Simulation summary

Q: What does r2SCAN give for RhGa (space group No. 198)?
A: The calculated VBM–CBM gap is 0.0 eV.

In experiments on LiGaSe2 (I-42d), the band gap is 3.4 eV (powder, optical band gap).
Task: estimate the HSE06 result for chalcopyrite LGSe.
Answer: calculated VBM–CBM gap 3.2 eV

Task: estimate the r2SCAN result for AlWRuC (space group No. 187).
Answer: calculated VBM–CBM gap 0.0 eV

Experiment gives NaInS2 (R-3m) a band gap of 2.3 eV.
Task: estimate the PBEsol result for NaInS₂ (space group No. 166).
Answer: calculated VBM–CBM gap 1.8 eV

Task: estimate the GLLB-SC result for calcium acetylide-I (space group No. 139).
Answer: calculated VBM–CBM gap 3.1 eV

Q: What does PBEsol give for ZnSiN₂ (zinc silicon nitride) (space group No. 156) (+2% equibiaxial strain in (0001), other strain components zero)?
A: The calculated VBM–CBM gap is 0.6 eV.

Experimentally, CaTe (Fm-3m) at ambient pressure has an optical gap of 4.1 eV.
Task: estimate the PBEsol result for rock-salt calcium telluride (pressurized to 8 GPa).
Answer: calculated VBM–CBM gap 0.9 eV

Q: What does LDA+SOC give for AuCu3-type ScPd₃?
A: The calculated VBM–CBM gap is 0.0 eV.

Task: estimate the PBE result for HfSiC₂ (space group No. 160).
Answer: calculated VBM–CBM gap 1.3 eV

In the lab, SrS (Fm-3m) shows a band gap of 4.32 eV (an indirect gap, at an unstated temperature).
Task: estimate the GW (G0W0 from PBEsol) result for NaCl-type strontium sulphide.
Answer: calculated VBM–CBM gap 3.8 eV

Experiment gives Li2O (Fm-3m) at ambient pressure an optical gap of 6.6 eV (optical absorption).
Q: What does PBEsol give for α-lithia (pressurized to 2 GPa)?
A: The calculated VBM–CBM gap is 4.9 eV.

In experiments on unstrained ZnO (P63mc), the band gap is 3.37 eV (powder, 10 K, photoluminescence).
Q: What does PW91 give for wurtzite zinc(II) oxide (ε_biax = +2.25% in the (0001) plane)?
A: The calculated VBM–CBM gap is 0.9 eV.

Measurements on unstrained CdTe (zinc blende, F-43m) find a band gap of 1.5 eV.
Task: estimate the r2SCAN result for zinc-blende CdTe (space group F-43m) (-2.4% biaxial strain in the (001) plane).
Answer: calculated VBM–CBM gap 1.2 eV

Experiment gives AlP (F-43m) a band gap of 2.45 eV (zincblende, 298 K, indirect).
Task: estimate the vdW-DF2 result for zinc-blende AlP (space group F-43m).
Answer: calculated VBM–CBM gap 1.9 eV

Q: What does GLLB-SC give for α-beryllium sulphate?
A: The calculated VBM–CBM gap is 11.5 eV.

As measured, unstrained PbS (Fm-3m) has a band gap of 0.4 eV (bulk).
Task: estimate the PBEsol result for B1 lead(II) sulfide (+3% equibiaxial strain in (111), other strain components zero).
Answer: calculated VBM–CBM gap 0.2 eV

Experimentally, Sn (I41/amd) has a band gap of 0 eV (a metal, no gap).
Q: What does PBE+D3(BJ) give for β-Sn (space group I41/amd)?
A: The calculated VBM–CBM gap is 0.0 eV.

Q: What does PBE0 give for YScGaN₃ (space group No. 156) (same cell size and shape as YScInN₃)?
A: The calculated VBM–CBM gap is 2.7 eV.

In experiments on BAs (zincblende, F-43m), the band gap is 1.82 eV.
Q: What does LDA give for wurtzite boron arsenide (space group No. 186)?
A: The calculated VBM–CBM gap is 1.0 eV.

Experiment gives unstrained SiO2 (phase not stated) a band gap of 9.0 eV (indirect).
Task: estimate the rSCAN result for beta-cristobalite silicon dioxide (space group No. 122) (ε_biax = +2% in the (001) plane).
Answer: calculated VBM–CBM gap 6.4 eV

Experiment gives BP (phase not stated) a band gap of 2.1 eV (indirect, approximate).
Q: What does MS2 give for BP (boron phosphide) (space group No. 194)?
A: The calculated VBM–CBM gap is 0.0 eV.

Q: What does PBE+D3(BJ) give for AlB2N3 (space group I-4m2) (-1.6% biaxial strain in the (001) plane)?
A: The calculated VBM–CBM gap is 3.0 eV.

Q: What does WC give for Mg₃PbSe₄ (space group No. 215) (same cell size and shape as Mg₃HgSe₄)?
A: The calculated VBM–CBM gap is 1.2 eV.

When CdS (P63mc) is measured, the band gap is 2.42 eV (wurtzite, at Γ).
Q: What does PBE+D3(BJ) give for wurtzite cadmium sulphide (space group No. 186)?
A: The calculated VBM–CBM gap is 1.4 eV.

Task: estimate the PBE result for otavite (CdCO3) (space group R-3c).
Answer: calculated VBM–CBM gap 2.6 eV

In the lab, SnS2 (P-3m1) shows a band gap of 2.1 eV (berndtite).
Task: estimate the PBE+D3(BJ) result for berndtite (tin(IV) sulfide) (space group No. 164).
Answer: calculated VBM–CBM gap 1.2 eV

Task: estimate the r²SCAN+rVV10 result for hexagonal sodium phosphide.
Answer: calculated VBM–CBM gap 1.0 eV

Task: estimate the PBE0@PBE result for antiperovskite Ca₃NSb (ε_biax = -1% in the (111) plane).
Answer: calculated VBM–CBM gap 1.9 eV

Task: estimate the HSE06 result for LiCdN (space group F-43m) (on the lattice of LiZnN).
Answer: calculated VBM–CBM gap 0.9 eV

Q: What does PBE give for NbVB (space group No. 156) (same cell size and shape as NbVC)?
A: The calculated VBM–CBM gap is 0.0 eV.

Task: estimate the AM05 result for cubic lithium sulphide (ε_biax = +2.4% in the (111) plane).
Answer: calculated VBM–CBM gap 3.3 eV

Task: estimate the WC result for LaSi2Ge2 (space group P-3m1).
Answer: calculated VBM–CBM gap 0.0 eV